MnPtCoNi5 (Pmmm)
functional: DFT-r2SCAN
total magnetic moment per atom: 1.19 μB per atom

Cu₂Ni₂Ir (I4/mmm)
functional: DFT-PBEsol
total magnetic moment per atom: 0.24 μB per atom

Cr₂VHf₄N₇ (C2/m)
functional: DFT-r2SCAN
total magnetic moment per atom: 0.57 μB per atom

Ni₂ErB₂C (I4/mmm)
functional: DFT-PBEsol
total magnetic moment per atom: 0.42 μB per atom
measured: saturation moment per atom = 0.055 μB (weak ferromagnetic component, superconducting state)

EuFe4Sb12 (Im-3)
functional: PBE+U
total magnetic moment per atom: 0.30 μB per atom
measured: saturation moment per atom = 0.3 μB (filled skutterudite)

TiCrN₂ (P4/mmm), ε = +3.6% along [001], all other strain components zero
functional: DFT-r2SCAN
total magnetic moment per atom: 0.66 μB per atom

NbRuO₄ (Cmmm)
functional: DFT-PBE
total magnetic moment per atom: 0.05 μB per atom

AsVO₄ (Cmcm)
functional: DFT-HSE06
total magnetic moment per atom: 0.33 μB per atom

Fe (I4/mmm), -3% (100) biaxial strain, out-of-plane dimension fixed
functional: DFT-PBEsol
total magnetic moment per atom: 0.00 μB per atom
measured: Fe (bct, I4/mmm): saturation moment per atom = 2.2 μB (40 K, 0.8 nm film on MgO(001), Au capped, polarised neutron reflection)

Mn₂SeTe (R3̄m), [112̄0]–[11̄00] shear strain: +3.6%
functional: DFT-PBEsol
total magnetic moment per atom: 0.00 μB per atom

Co3Mn (Pm-3m)
functional: DFT-PBE
remark: doubtful
total magnetic moment per atom: 0.05 μB per atom
measured: Co0.75Mn0.25 (alloy, Fm-3m): saturation moment per atom = 0.5 μB (magnetisation)

Co₆MoNb (P6̄m2), -0.75% axial strain in the [0001] direction
functional: LDA (VWN)
remark: doubtful
total magnetic moment per atom: 0.00 μB per atom

SnMnCu₂ (Cmcm), (100) biaxial strain, ε = -0.75%
functional: SCAN
total magnetic moment per atom: 1.00 μB per atom
measured: unstrained SnMnCu2 (L2_1, Fm-3m): saturation moment per atom = 1.03 μB

Co₂MnRb₃F₉ (P6₃/mmc)
functional: PBE+U
total magnetic moment per atom: 0.73 μB per atom

V₂ScYO₆ (P3̄m1), FM
functional: DFT-PBEsol
total magnetic moment per atom: 0.32 μB per atom

tetragonal RuSrO₃ (I4/mcm)
functional: SCAN
total magnetic moment per atom: 0.40 μB per atom
measured: RuSrO3 (orthorhombic perovskite, Pnma): saturation moment per atom = 0.32 μB (single crystal, magnetization)